Formula & Symmetry & System & Method & Remark & Result & experiment \\
\hline
MnPd2Ni & P4/mmm, No. 123 & - & LDA & not the ground state & Poisson's ratio (Hill average) 0.346; longitudinal speed of sound in a polycrystal 4.877 km/s; transverse speed of sound in a polycrystal 2.365 km/s; elastic Debye temperature 337.6 K & - \\
SnP2 & Pa-3, No. 205 & - & PBEsol & - & Poisson's ratio (Hill average) 0.294; longitudinal speed of sound in a polycrystal 5.069 km/s; transverse speed of sound in a polycrystal 2.740 km/s; elastic Debye temperature 331.2 K & - \\
rock-salt BaO & Fm-3m, No. 225 & - & PBEsol & - & Poisson's ratio (Hill average) 0.288; longitudinal speed of sound in a polycrystal 4.613 km/s; transverse speed of sound in a polycrystal 2.516 km/s; elastic Debye temperature 303.1 K & Poisson's ratio 0.297 (isotropic average of measured elastic constants), longitudinal speed of sound 4.489 km/s (rock salt, 280 K, adiabatic, Hill average of single-crystal constants, ultrasonic pulse), transverse speed of sound 2.43 km/s (rock salt, 298 K, adiabatic, Hill average of single-crystal constants, ultrasonic pulse), Debye temperature 320 K \\
VNiSi & P-62m, No. 189 & - & HSE06 & not the ground state & Poisson's ratio (Hill average) 0.238; longitudinal speed of sound in a polycrystal 7.489 km/s; transverse speed of sound in a polycrystal 4.391 km/s; elastic Debye temperature 630.0 K & - \\
Cr3Al & Pm-3n, No. 223 & - & PBEsol & - & Poisson's ratio (Hill average) 0.258; longitudinal speed of sound in a polycrystal 7.864 km/s; transverse speed of sound in a polycrystal 4.490 km/s; elastic Debye temperature 654.0 K & - \\
ZrCu4Mg & F-43m, No. 216 & - & PBEsol & - & Poisson's ratio (Hill average) 0.294; longitudinal speed of sound in a polycrystal 5.434 km/s; transverse speed of sound in a polycrystal 2.934 km/s; elastic Debye temperature 403.7 K & - \\
CS2 & C2/c & - & r2SCAN+D3(BJ) & doubtful & Poisson's ratio (Hill average) 0.270 & - \\
inverse perovskite La3InO & - & - & r2SCAN & - & Poisson's ratio (Hill average) 0.260; longitudinal speed of sound in a polycrystal 4.231 km/s; transverse speed of sound in a polycrystal 2.409 km/s; elastic Debye temperature 268.2 K & - \\
Ni3CuO & Pm-3m, No. 221 & - & PBEsol & - & Poisson's ratio (Hill average) 0.377; longitudinal speed of sound in a polycrystal 5.764 km/s; transverse speed of sound in a polycrystal 2.563 km/s; elastic Debye temperature 395.6 K & - \\
TiV2Mn & Fm-3m, No. 225 & - & r2SCAN & - & Poisson's ratio (Hill average) 0.401; longitudinal speed of sound in a polycrystal 6.160 km/s; transverse speed of sound in a polycrystal 2.506 km/s; elastic Debye temperature 359.1 K & - \\
cubic HfO2 & - & - & rVV10+U & - & Poisson's ratio (Hill average) 0.307; longitudinal speed of sound in a polycrystal 6.130 km/s; transverse speed of sound in a polycrystal 3.233 km/s; elastic Debye temperature 481.2 K & HfO2 (P21/c): Debye temperature 484 K (polycrystal, from elastic constants, from sonic-resonance elastic moduli); HfO2 (phase not stated): Poisson's ratio 0.25 (bulk value) \\
CaTiIrAl & F-43m & - & HSE06 & - & Poisson's ratio (Hill average) 0.329; longitudinal speed of sound in a polycrystal 5.178 km/s; transverse speed of sound in a polycrystal 2.617 km/s; elastic Debye temperature 342.1 K & - \\
LaPd5 & F-43m & - & PBEsol & - & Poisson's ratio (Hill average) 0.365; longitudinal speed of sound in a polycrystal 4.365 km/s; transverse speed of sound in a polycrystal 2.010 km/s; elastic Debye temperature 259.9 K & - \\
Gd3Fe5O12 & Ia-3d & - & r2SCAN & - & Poisson's ratio (Hill average) 0.309; longitudinal speed of sound in a polycrystal 6.376 km/s; transverse speed of sound in a polycrystal 3.349 km/s; elastic Debye temperature 483.9 K & Debye temperature 491 K (from elastic constants) \\
Rn & Fm-3m & started as fcc & LDA & - & Poisson's ratio (Hill average) 0.289 & - \\
vacancy-ordered double perovskite Cs2TeBr6 & - & - & PBEsol & - & Poisson's ratio (Hill average) 0.265; longitudinal speed of sound in a polycrystal 2.118 km/s; transverse speed of sound in a polycrystal 1.197 km/s; elastic Debye temperature 120.4 K & - \\